Simulation summary

HSE06 gives a nanosheet of ZrSnS4 [P2/m] (3 layers) a computed smallest direct gap of 1.714 eV.
rev-vdW-DF2 gives MoO3-II a formation energy of -2.08 eV per atom. Measurements on MoO3 (Pnma) find a formation enthalpy of -180 kcal/mol.
PBE gives a Ga_Al[0] center (site 1 of 2) in GaAl3N4 [P-42m] (under -3% of biaxial strain in the (001) plane, 32-atom cell) a computed widest gap near the Fermi level of 3.191 eV and a computed gap between filled and empty levels of 3.191 eV. In the lab, Al0.75Ga0.25N (alloy, wurtzite, P63mc) shows a band gap of 5.25 eV (film, 300 K, deep-UV photoluminescence).
HSE06@PBE gives GaAlN2(11-20) surface [P3m1] (7.9 Å film) a computed band gap of 3.44 eV.
r2SCAN0+D4 predicts that an O_F center in CaF2 [Fm-3m] (1 in 32) has a computed widest gap near the Fermi level of 7.484 eV, a computed gap between filled and empty levels of 0.000 eV, a net spin moment of the cell of 1 μB and a largest spin moment on one atom of 0.906 μB. In experiments on undoped CaF2 (Fm-3m), the band gap is 11.8 eV.
PBE gives a sheet of Zn6P3I2Cl (remark: doubtful: it includes the strain energy of another functional's geometry) an energy of mixing from Zn2PI and Zn2PCl as such sheets of -8.671 meV/atom.
PBEsol predicts that Al4CO4 [Cmc21] has a volume of 12.5 Å³ per atom. When Al4CO4 (Cmc21) is measured, the volume is 12.46 Å³/atom (diffraction).
LDA predicts that Mn substituting for Cr (site 1 of 2) in CrMoN2 [P3m1] (25% Mn) has a density of states within about 0.4 eV of the Fermi level of 0.573 states/eV per atom, a spin polarisation near the Fermi level of 7.97 %, a net spin moment of the cell of 1.648 μB and a largest spin moment on one atom of 1.499 μB.
r²SCAN gives Cs2PdI6(100) surface [I4/mmm] (8.9 Å film) an electron affinity of 5.06 eV.
PBEsol gives CrSe [P63/mmc] (remark: not the ground state) a computed band gap of 0.00 eV.
LDA predicts that the (010) surface of Nb2O5 [Pmmn] (12.8 Å film) has a computed smallest direct gap of 2.162 eV. Experimentally, bulk Nb2O5 (orthorhombic, Pbam) has a band gap of 3.5 eV.
RPBE predicts that TaW(010) surface [Cmmm] (18.5 Å film) (remark: doubtful: it includes the strain energy of another functional's geometry) has a surface energy of 2.55 J/m².
PET-OMat-S (machine-learned potential) predicts that an Al_Si center (site 2 of 2) in GeSi3O8 [Cmmm] (1 in 6) has a substitution energy of 0.93 eV.
PBE+D3 predicts that clinoenstatite-type MgGeO3(001) surface (10.2 Å film) (remark: doubtful: it includes the strain energy of another functional's geometry) has a surface energy of 1.30 J/m².
PBEsol predicts that MgZn3F8 [Immm] has a volume of 11.5 Å³ per atom.
PBE+D3 gives K2Na5AgSe4 [Cm] a mean electron effective mass of 0.19 electron masses.